| Formula | Symmetry | System | Theory | Remark | Result | measured |
|---|---|---|---|---|---|---|
| CdHgTe2 | P-4m2 | 4 + 4 superlattice | PET-MAD-S 1.6 (machine-learned potential) | - | κ_l,avg (300 K) 1.168 W m-1 K-1; lattice thermal conductivity κ_⊥ (normal to c) at 300 K 1.137 W m-1 K-1; κ_L along the c axis at 300 K 1.230 W m-1 K-1; average κ_L at 300 K (isotopically pure) 1.173 W m-1 K-1 | - |
| Mg₅Ni | P4/mmm, #123 | - | PBEsol | - | atomic volume 19.3 Å³ per atom | - |
| Sc₈CoIr | P1̄, #2 | - | PBEsol | - | density of states within about 0.4 eV of the Fermi energy 1.153 states/eV per atom; Voigt–Reuss–Hill shear modulus 27.57 GPa; VRH Young's modulus 72.90 GPa; highest phonon frequency at q = 0 for the cell used in the calculation 259.6 cm-1; enthalpy of mixing ΔH_mix from the I4/m end members Sc₄Co and Sc₄Ir -0.964 meV atom⁻¹; ν (Hill average) 0.322 | - |
| BaSc₂Mg | Fm3̄m, #225 | - | PBEsol | - | lowest optical phonon frequency at Γ (imaginary shown as negative) 96.67 cm-1 | - |
| LiTlSSe | Cc, #9 | - | HSE06 | - | mean separation ⟨d⟩ between thallium and its 4 closest neighbors 2.596 Å | - |
| Ni₂CuSn | I4/mmm, #139 | - | r2SCAN | - | lowest optical phonon frequency at Γ (imaginary shown as negative) 147.1 cm-1 | - |
| ordered AlSb₀.₆As₀.₄ | Cm, #8 | - | LDA | doubtful | CBM effective mass 0.39 m0 | - |
| ScGe₂TaO₆ | Amm2, #38 | - | PET-MAD-S 1.6+D3(BJ) (machine-learned potential) | - | lowest optical phonon frequency at Γ (imaginary shown as negative) 87.42 cm-1 | - |
| ordered InP₀.₇₅Sb₀.₂₅ | Amm2, #38 | +1.5% (100) biaxial strain | r2SCAN | - | lowest optical phonon frequency at Γ (imaginary shown as negative) 39.53 cm-1 | - |
| FeBiTe | P21/c | - | MS0 | doubtful | CBM effective mass 1.37 m0 | - |
| In3GaNP2As | Pm | - | GFN1-xTB (tight binding) | - | atomic volume 22.7 Å³ per atom | - |
| Zn₃Ag₃Al₂ | P6̄2m, #189 | - | PET-OMAD-S (machine-learned potential) | doubtful: the cell is unstable against strain in DFT | Voigt–Reuss–Hill shear modulus 16.32 GPa; VRH Young's modulus 46.06 GPa; elastic stiffness c11 110.0 GPa; elastic stiffness c12 86.44 GPa; elastic stiffness c13 62.79 GPa; elastic stiffness c33 135.1 GPa | - |
| LaIrGa3 | I4mm | - | MACE-MPA-0 (machine-learned potential) | - | enthalpy of formation -0.68 eV per atom | - |
| ruthenium (Ru) | R3̄m, #166 | - | GFN1-xTB (tight binding) | - | atomic volume 14.1 Å³ per atom | Ru (P63/mmc): volume 13.55 Å³/atom (diffraction) |
| SrPtTeO₆ | P312, #149 | -4.5% (0001) biaxial strain | r2SCAN | - | energy difference ΔE with respect to the unstrained lattice 52.01 meV atom⁻¹; ⟨σ_∥⟩ (tension positive) -13.24 GPa | - |
| Ni₂AuAg | Fm3̄m, #225 | in the unit cell of Ni₂AuSn | AM05 | - | net spin moment 0.12 μ_B/atom | - |
| ordered SnS₀.₅Se₀.₅ | Pmn2₁, #31 | - | LDA | - | atomic volume 24.4 Å³ per atom | - |
| In₂Ge₂ScGaSe₆ | C2, #5 | - | TM | doubtful: it includes the strain energy of another functional's geometry | enthalpy of formation -0.56 eV per atom | - |
| molybdenum trichloride (MoCl₃) | R3̄c, #167 | - | PBEsol | not the ground state | lowest optical phonon frequency at Γ (imaginary shown as negative) 102.1 cm-1 | - |
| SrLaAuS₃ | Cmcm, #63 | in the unit cell of SrYAuS₃ | HSE06 | - | calculated energy band gap 2.47 eV | - |
| Na₂LiIrBr₆ | P3̄m1, #164 | - | HSE06 | - | calculated direct band gap 3.196 eV; directional harmonic mean hole mass ⟨1/m_h*⟩⁻¹ 2.049 m0 | - |
| InAl₂P₃ | Imm2, #44 | at 4 GPa | GFN1-xTB (tight binding) | - | atomic volume 21.8 Å³ per atom | - |
| LiSi₂P₃ | Imm2, #44 | applied [001]–[100] shear of +1.5% | SevenNet-l3i5 (machine-learned potential) | - | energy difference ΔE with respect to the unstrained lattice 0.500 meV atom⁻¹; shear stress 0.556 GPa | - |
| CdAsS₂Br | C2/m, #12 | - | PBEsol | doubtful | orientationally averaged electronic relative permittivity ε_r,∞ 9.334; zero-frequency electronic refractive index (directional average) 3.055 | - |